DFT results

Crystal; Space group; Case; Method; Remark; Highest zone-center phonon [cm⁻¹]; experiment
HfIrAl; F-43m; -; vdW-DF2; without LO-TO splitting; 208; -
SnCd4Se5; I-4; -; r²SCAN; without LO-TO splitting; 180; -
Ca4Pd; Pm-3m; -; r²SCAN; without LO-TO splitting; 205; -
CuNO3; R-3c; -; GGA-PBEsol; without LO-TO splitting; 1242; -
AuAsTe4; C2/m; under an applied pressure of 1.5 GPa; r²SCAN; without LO-TO splitting; 157; -
LiBiCl6; P312; -; vdW-DF3-opt1; without LO-TO splitting; 254; -
TiMo2TaSi4; Pmm2; under uniaxial strain of -3% in the [010] direction; GGA-PBEsol; without LO-TO splitting; 442; -
CaCo2Si2; I4/mmm; under uniaxial strain of +3% in the [110] direction; HSE; without LO-TO splitting; 393; -
Pd5Sn7; I4mm; under uniaxial strain of -1.5% in the [100] direction; PET-OMat-S (machine-learned potential); without LO-TO splitting; 189; -
PdPbF6; R-3m; -; PET-MAD-S 1.6 (machine-learned potential); without LO-TO splitting; 558; -
Sc4Zn3Ga; R-3m; -; PET-MAD-S 1.6 (machine-learned potential); without LO-TO splitting; 218; -
SnGe; Pmna; under uniaxial strain of -1% in the [010] direction; r²SCAN; without LO-TO splitting; 266; -
KRhSe2; R3m; (0001) biaxial strain, ε = +1.5%; r²SCAN; without LO-TO splitting; 229; -
In3GaP3Sb; R3m; under uniaxial strain of +1.5% in the [1-100] direction; GGA-PBEsol; without LO-TO splitting; 344; -
Cd2Hg2ZnSe5; R3m; (10-10) biaxial strain, ε = +1.2%; GGA-PBEsol; without LO-TO splitting; 211; -
Ca2SnGeS4; P2/m; -; LDA; without LO-TO splitting; 265; -
In2Ga2AlAs5; I-4m2; -1.6% biaxial strain in the (001) plane; PET-OMat-S (machine-learned potential); without LO-TO splitting; 357; -
GdVO4; P4/nbm; -; GGA-PBEsol; without LO-TO splitting; 800; GdVO4 (I41/a): highest zone-centre phonon 830 cm⁻¹ (Raman)
Sc5Co4Fe; P4/mmm; -; GGA-PBEsol; without LO-TO splitting; 323; -
Hf6NiGe2; P-62m; under uniaxial strain of -0.5% in the [0001] direction; PET-OMAD-S (machine-learned potential); without LO-TO splitting; 226; -
BiSbSTe2; Cm; +1% uniaxial strain along [010]; PET-OMAD-S+D3(BJ) (machine-learned potential); without LO-TO splitting; 219; -
Sr2HfO4; Pbam; (001) biaxial strain, ε = +1.5%; GGA-PBEsol; without LO-TO splitting; 615; -
BaPdAsO6; P312; -; GGA-PBEsol; without LO-TO splitting; 663; -
SrVF6; R-3m; (11-20) biaxial strain, ε = +2%; GGA-PBEsol; without LO-TO splitting; 616; -